Calculated properties

α-MoB2, +1.5% biaxial strain parallel to (11-20) by r2SCAN-L -> average volume per atom 9.0 Å3/atom; vs experiment: unstrained MoB2 (P6/mmm): volume 8.36 Å³/atom (diffraction)
Ni3Au2Ga intermetallic in Cmmm by PET-OMat-S (machine-learned potential) -> average volume per atom 13.7 Å3/atom